With PET-OMat-S (machine-learned potential), we obtain for CuInPdY (F-43m, cubic) a volume per atom of 19.2 Å³/atom.

Calculations on K2ZnS2 (Ibam) with TM yield a volume per atom of 25.5 Å³/atom.

Calculations on GaN (gallium nitride) with vdW-DF3-opt1 yield a volume per atom of 11.5 Å³/atom. In experiments on GaN (P63mc), the volume is 11.52 Å³/atom (diffraction).

Calculations on GaHfIr2 (Fmmm, orthorhombic) with HSE06 yield a volume per atom of 15.5 Å³/atom.

Calculations on CuPt2Ti (I4/mmm, tetragonal) with EAM (force field) yield a volume per atom of 14.4 Å³/atom.

With HSE06, we obtain for NiCu3Al4 (P4/mmm) a volume per atom of 12.8 Å³/atom.

Calculations on Fe2Na2OSe2 (I4/mmm, tetragonal) with GGA-PBEsol yield a volume per atom of 16.8 Å³/atom.

With optB88-vdW, we obtain for HfSe2Te2Zr (P-3m1, trigonal) (biaxial ε∥ = +1%, (0001) plane) a volume per atom of 29.0 Å³/atom.